rVV10 predicts that MgVAsO₂F₈ in Cm has a volume of 14.3 Å³ per atom.

PET-OMAD-S (machine-learned potential) gives TiGe in P4/mmm (remark: doubtful: it relaxed to a cell whose proportions differ from the given one's by over 8%) a volume of 16.8 Å³ per atom.

r²SCAN predicts that Sc₂CuAl₃ in R3̄m has a volume of 17.0 Å³ per atom.

PET-MAD-S 1.6 (machine-learned potential) predicts that ordered Zr₁.₅Ti₀.₅N in Amm2 has a volume of 15.2 Å³ per atom.

PBEsol gives CsSrGaCl₆ in P312 a volume of 34.3 Å³ per atom.

PET-MAD-S 1.6 (machine-learned potential) gives ordered In₀.₅Al₀.₂₅Ga₀.₂₅Se in P1 a volume of 27.8 Å³ per atom.

MACE-MPA-0 (machine-learned potential) predicts that Ti₄AuC₂S in P6̄m2 has a volume of 13.3 Å³ per atom.

PBEsol predicts that MgZn₂AsClI₂ in Pm has a volume of 29.3 Å³ per atom.

mBEEF predicts that C54 RuAl₂ has a volume of 13.6 Å³ per atom.

r²SCAN predicts that MoRuGe in P6̄m2 has a volume of 14.5 Å³ per atom.

r²SCAN gives CaIn₂PbI₆ in R3 a volume of 45.2 Å³ per atom.

PBEsol gives YSc2In3Te4S2 in C2 a volume of 27.8 Å³ per atom.

optB86b-vdW predicts that Cu₂SnSb in P6̄m2 has a volume of 19.3 Å³ per atom.

optPBE-vdW gives Ag3TeO4F in P-43m a volume of 16.5 Å³ per atom.

mBEEF predicts that ordered Mg₀.₂₅Cd₀.₅Hg₀.₂₅S in I4̄2m (+0.5% biaxial strain in the (001) plane) has a volume of 25.1 Å³ per atom.

vdW-DF2 predicts that Ca₂PbI₆ in C2/m has a volume of 45.5 Å³ per atom.

PBEsol gives CaBi2SnO6 in R3 a volume of 14.6 Å³ per atom.

GAM gives ScAl₂N₃ in I4̄m2 (-0.75% uniaxial strain along [100]) a volume of 11.9 Å³ per atom.

EAM (force field) gives CoNi3 in I4/mmm a volume of 11.0 Å³ per atom.

SevenNet-0 (machine-learned potential) gives PtLiAgSb in F4̄3m a volume of 17.5 Å³ per atom.

LDA predicts that BeS (beryllium monosulfide) in P4₂/mnm (+1% uniaxial strain along [001]) has a volume of 14.6 Å³ per atom.

vdW-DF3-opt2 predicts that LaRuGe in P4/nmm has a volume of 21.7 Å³ per atom.

HSEsol gives SrScGa in P4/nmm a volume of 28.1 Å³ per atom.

rev-vdW-DF2 gives Sr2IrGe in Amm2 a volume of 28.2 Å³ per atom.

PBEsol gives AlB2-type MnB2 in P6/mmm (+1.5% uniaxial strain along [1-100]) a volume of 7.5 Å³ per atom. As measured, unstrained MnB2 (P6/mmm) has a volume of 7.92 Å³/atom (diffraction).

PBEsol predicts that ordered ZnS₀.₈Te₀.₂ in I4̄m2 has a volume of 20.8 Å³ per atom.

HISS gives MnP-type vanadium(II) sulfide a volume of 13.3 Å³ per atom. Experiment gives it a volume of 14.11 Å³/atom (diffraction).

HISS gives Au₂CrO₂ in P3̄m1 a volume of 13.1 Å³ per atom.

WC predicts that tetragonal perovskite lead(II) titanate has a volume of 12.4 Å³ per atom. Experiment gives PbTiO3 (P4mm) a volume of 12.67 Å³/atom (158 K, diffraction).

PBEsol predicts that ZrCdGa2 in P4/mmm (at 1.5 GPa) has a volume of 17.5 Å³ per atom.

r²SCAN predicts that Ni₅SiP in P4/mmm has a volume of 10.9 Å³ per atom.

SevenNet-l3i5 (machine-learned potential) predicts that W₄Nb₃Mo in Cm has a volume of 16.8 Å³ per atom.